First-principles data

formula & space group & case & method & remark & result & experiment \\
\hline
Al$_{4}$NP$_{2}$Sb & P3m1, No. 156 & - & LDA & - & DOS within ~0.2 eV of E$_{F}$ 0.116 states/eV per atom & - \\
Cu$_{2}$HgAl$_{2}$S$_{5}$ & Cm, No. 8 & - & MACE-MPA-0 (machine-learned potential) & - & B$_{0}$ 67 GPa & - \\
SnC$_{2}$N$_{2}$Se$_{2}$ & P$\bar{1}$, No. 2 & - & DD-r2SCANH & - & theoretical lowest direct bandgap 3.380 eV & - \\
CSe2 & R-3m & - & HSE06+D3 & doubtful & electron band mass 1.40 mₑ & - \\
Mg$_{2}$ScNi$_{9}$ & R$\bar{3}$m, No. 166 & - & PET-OMat-S (machine-learned potential) & - & Hill shear modulus 66.64 GPa; E$_{VRH}$ 173.0 GPa; C11 238.1 GPa; C12 103.0 GPa; C13 86.24 GPa; C33 260.6 GPa & - \\
Ta4SnC2Te & P-6m2 & - & r2SCAN & - & heat of formation -0.34 eV per atom & - \\
K$_{3}$Ag$_{3}$SbAs & R3m, No. 160 & at 4.5 GPa & GW (G0W0 from HSE06) & - & theoretical lowest direct bandgap 1.556 eV; median energy of optical transitions 3.599 eV & - \\
KIrSe$_{2}$ & R$\bar{3}$m, No. 166 & on the lattice of KIrS2 & HSE06 & - & C33 118.0 GPa; C44 56.96 GPa; Hill-averaged Poisson ratio 0.322; longitudinal wave velocity of the polycrystalline aggregate 4.655 km/s; polycrystalline transverse sound velocity 2.384 km/s; Debye temperature from elastic constants 293.3 K & - \\
TiNbRh$_{2}$Cu & Ama2, No. 40 & - & GAM & - & theoretical E$_{gap}$ 0.00 eV & - \\
Ba$_{2}$NiF$_{6}$ & I4/mmm, No. 139 & - & PBEsol & - & heat of formation -3.12 eV per atom & - \\
Hf$_{2}$MnPt$_{9}$ & P4/mmm, No. 123 & - & rSCAN & - & DOS within ~0.4 eV of E$_{F}$ 0.502 states/eV per atom; spin polarization near the Fermi level 11.00 %; largest single-site spin moment (m$_{max}$) 4.166 μ_B & - \\
YNi$_{2}$Zn & Pmma, No. 51 & +1.2% shear strain between [100] and [001] & r2SCAN & - & theoretical E$_{gap}$ 0.00 eV & - \\
Ta$_{2}$TiGe$_{3}$C$_{6}$ & P3m1, No. 156 & - & HSE06 & - & theoretical E$_{gap}$ 0.00 eV & - \\
Ca$_{3}$Sc$_{3}$Sn$_{2}$TaO$_{14}$ & P321, No. 150 & - & LDA & doubtful: it includes the strain energy of another functional's geometry & heat of formation -3.12 eV per atom & - \\
BaZrPbO$_{5}$ & C2/c, No. 15 & +0.5% biaxial strain in the (100) plane & HSE06 & - & mean atomic volume 16.9 Å^3/atom & - \\
PbZn2O3 & Immm & at 2.5 GPa & r2SCAN+D3(BJ) & - & electron band mass 0.90 mₑ & - \\
C10H16N2O2 & P-1 & at 1.5 GPa & LDA & - & theoretical lowest direct bandgap 2.945 eV & - \\
BaZnPb2 & I4/mmm & +0.5% uniaxial strain along [110] & SOGGA11 & - & theoretical E$_{gap}$ 0.00 eV & - \\
MgCu$_{2}$WN$_{4}$ & I$\bar{4}$2m, No. 121 & -3% uniaxial strain along [100] & PBEsol & - & mean atomic volume 11.8 Å^3/atom & - \\
Li$_{9}$NTe$_{3}$ & Pm$\bar{3}$m, No. 221 & - & HLE16 & - & imaginary refractive index (193 nm) 2.172; polarization-averaged long-wavelength refractive index 2.158; n$_{e}$ − n$_{o}$ 0.000 & - \\
BaSrCu$_{3}$O$_{5}$ & Pm, No. 6 & - & PBEsol+DMFT & - & largest lasting magnetic moment of any d shell in the paramagnetic regime 0.384 μ_B; maximum equal-time d-shell moment 0.913 μ_B; ratio of the quasiparticle effective mass to the band mass 3.154 & - \\
bismuth sulfide & P2$_{1}$/m, No. 11 & - & r2SCAN+D4 & - & mean atomic volume 28.2 Å^3/atom & Bi2S3 (Pnma): volume 25.35 Å³/atom (diffraction) \\
Sr$_{2}$MgH$_{6}$ & P$\bar{3}$m1, No. 164 & +2% uniaxial strain along [11-20] & r2SCAN & doubtful & electron band mass 0.43 mₑ & - \\
Fe$_{5}$Ni$_{3}$ & I4/mmm, No. 139 & - & BLYP & - & magnetization M 1.90 μ_B/atom & Fe0.625Ni0.375 (alloy): saturation moment per atom 1.914 μB (2 K, mean moment, mainly fcc) \\
Nb3In & Pm-3n & +1.5% uniaxial strain along [110], other dimensions held & r2SCAN & - & theoretical E$_{gap}$ 0.00 eV & unstrained Nb3In (Pm-3n): band gap 0 eV (a metal, no gap) \\
V$_{2}$Ru & I4/mmm, No. 139 & - & PET-OMat-S (machine-learned potential) & - & heat of formation -0.32 eV per atom & - \\
PtAgCuAl & Pmmm, No. 47 & +1.6% biaxial strain in the (001) plane, other dimensions held & WC & - & DOS within ~0.2 eV of E$_{F}$ 0.374 states/eV per atom; average Fermi velocity 7.128 10⁵ m/s & - \\
Ba$_{2}$SnZr$_{3}$O$_{9}$ & P4/mmm, No. 123 & - & LAK & - & theoretical E$_{gap}$ 3.68 eV & - \\
NbHfPt$_{2}$S$_{8}$ & C2/m, No. 12 & - & r2SCAN+rVV10 & - & heat of formation -1.02 eV per atom & - \\
PtCuAl$_{6}$ & P$\bar{6}$m2, No. 187 & - & PET-OMat-S (machine-learned potential) & - & heat of formation -0.25 eV per atom & - \\
RhAgCu5Al & Pmm2 & - & PBEsol+DMFT & - & largest lasting magnetic moment of any d shell in the paramagnetic regime 0.095 μ_B; maximum equal-time d-shell moment 1.117 μ_B; ratio of the quasiparticle effective mass to the band mass 1.086 & - \\
Al2B6N5P3 & P3m1 & - & AM05 & doubtful: it includes the strain energy of another functional's geometry & heat of formation -0.64 eV per atom & - \\